According to DFT-PBE, trigonal CrWP2 (P3m1, no. 156) has a crystal density of 9.139 g/cm^3, an average nearest-neighbor distance of 2.377 Å, a lattice parameter a of 3.181 Å, a c-axis length of 12.35 Å and an average nearest-neighbor distance around P (CN = 6) of 2.400 Å.
Experimentally, La3InN (Pm-3m) has a density of 6.821 g/cm³ (cubic, calculated from X-ray lattice parameter) and a = 5.129 Å (powder X-ray diffraction). At the DFT-PBEsol level, antiperovskite La3InN (Pm-3m) shows a crystal density of 6.976 g/cm^3, an average nearest-neighbor distance of 2.742 Å, a lattice parameter a of 5.064 Å and an average nearest-neighbor distance around La (CN = 2) of 2.532 Å.
According to DFT-PBE, tetragonal Zr2SrBaO6 (I4mm, no. 107) has a crystal density of 5.620 g/cm^3, an average nearest-neighbor distance of 2.234 Å, a lattice parameter a of 5.939 Å, a c-axis length of 8.434 Å and an average nearest-neighbor distance around Zr (CN = 6) of 2.104 Å.
At the DFT-PBEsol level, monoclinic GaIn3P2As2 (Pm, no. 6) shows a crystal density of 5.139 g/cm^3, an average nearest-neighbor distance of 2.488 Å, a lattice parameter a of 6.797 Å, a lattice constant b of 4.131 Å, a c-axis length of 7.203 Å and a β (conventional cell) of 90.12 °.
At the DFT-PBE level, monoclinic Ru2IrWO8 (P2/m, no. 10) shows a crystal density of 8.861 g/cm^3, an average nearest-neighbor distance of 1.960 Å, a lattice parameter a of 4.609 Å, a lattice constant b of 3.086 Å, a c-axis length of 9.305 Å and a β (conventional cell) of 90.69 °.
At the DFT-PBE level, monoclinic Ag5PS4ICl (Pm, no. 6) shows a crystal density of 5.073 g/cm^3, an average nearest-neighbor distance of 2.375 Å, an average nearest-neighbor distance around Cl (CN = 3) of 2.653 Å and an average nearest-neighbor distance around I (CN = 3) of 2.862 Å.
According to DFT-PBEsol, monoclinic AlInPAs (C2, no. 5) has a crystal density of 4.281 g/cm^3, an average nearest-neighbor distance of 2.446 Å and an average nearest-neighbor distance around Al (CN = 4) of 2.430 Å.
According to DFT-PBEsol, orthorhombic Ni4CoGd (Cmmm, no. 65) has a crystal density of 9.490 g/cm^3, an average nearest-neighbor distance of 2.450 Å, a lattice parameter a of 4.883 Å, a lattice constant b of 8.274 Å, a c-axis length of 3.906 Å and an average nearest-neighbor distance around Co (CN = 6) of 2.381 Å.
At the DFT-PBEsol level, Cu3AgI4 (P-43m) shows a crystal density of 5.989 g/cm^3, an average nearest-neighbor distance of 2.609 Å, a lattice parameter a of 6.069 Å, an average nearest-neighbor distance around Cu (CN = 4) of 2.588 Å and an average nearest-neighbor distance around Ag (CN = 4) of 2.756 Å.
At the PBE+D3(BJ) level, HfZrBr7Cl (P1) shows a crystal density of 4.521 g/cm^3, an average nearest-neighbor distance of 2.527 Å, a lattice parameter a of 6.451 Å, a lattice constant b of 6.620 Å, a c-axis length of 7.811 Å and a nearest-neighbor distance averaged over Cl atoms of 2.480 Å.
At the DFT-PBE level, Pb4Zr2HfSnO12 (I4mm) shows a crystal density of 8.502 g/cm^3, an average nearest-neighbor distance of 2.159 Å, a lattice parameter a of 5.885 Å, a c-axis length of 16.92 Å, an average nearest-neighbor distance around Sn (CN = 6) of 2.095 Å and an average nearest-neighbor distance around Hf (CN = 6) of 2.096 Å.
According to DFT-PBE, tetragonal TaInSrBaO6 (I4/mmm, no. 139) has a crystal density of 7.037 g/cm^3, an average nearest-neighbor distance of 2.185 Å, a lattice parameter a of 5.858 Å, a c-axis length of 16.96 Å, an average nearest-neighbor distance around Ba (CN = 12) of 2.958 Å and an average nearest-neighbor distance around Sr (CN = 12) of 2.969 Å.
At the DFT-PBE level, monoclinic Al2Ga5In3As10 (Pm, no. 6) shows a crystal density of 4.886 g/cm^3, an average nearest-neighbor distance of 2.514 Å, a lattice parameter a of 7.208 Å, a lattice constant b of 4.158 Å, a c-axis length of 17.14 Å and a β (conventional cell) of 98.19 °.
Experimentally, Al2MgO4 (Fd-3m) has a density of 3.55 g/cm³ (spinel, given as specific gravity) and a = 8.08 Å (spinel, 299 K, X-ray diffraction). At the DFT-PBE level, Al2MgO4 spinel (Fd-3m, no. 227) shows a crystal density of 3.471 g/cm^3, an average nearest-neighbor distance of 1.941 Å, a lattice parameter a of 8.166 Å and an average nearest-neighbor distance around Mg (CN = 4) of 1.959 Å.
At the DFT-PBE level, monoclinic PtPdRb4C4 (C2/m, no. 12) shows a crystal density of 4.211 g/cm^3, an average nearest-neighbor distance of 2.188 Å, a lattice parameter a of 14.16 Å, a lattice constant b of 5.470 Å, a c-axis length of 9.474 Å and a β (conventional cell) of 132.0 °.
At the DFT-PBE level, cubic GaMg2Li (Fm-3m, no. 225) shows a crystal density of 2.775 g/cm^3, an average nearest-neighbor distance of 2.898 Å and an average nearest-neighbor distance around Ga (CN = 8) of 2.898 Å.